Computed values

In the lab, CdY (Pm-3m) shows a volume of 25.72 Å³/atom (diffraction).
Task: estimate the PET-MAD-S 1.6 (machine-learned potential) result for CdY (Pm-3m, cubic).
Answer: volume 26.1 Å³/atom

Task: estimate the PBEsol result for In$_{6}$AlP$_{3}$As$_{4}$ (R3m, rhombohedral).
Answer: volume 20.9 Å³/atom

Q: What does PBEsol give for Mn$_{3}$CoNi$_{4}$ (P4/mmm, tetragonal) (+3% biaxial strain in the (001) plane)?
A: The volume is 10.8 Å³/atom.

Task: estimate the r2SCAN result for TaNb2Si6 (P1).
Answer: volume 14.5 Å³/atom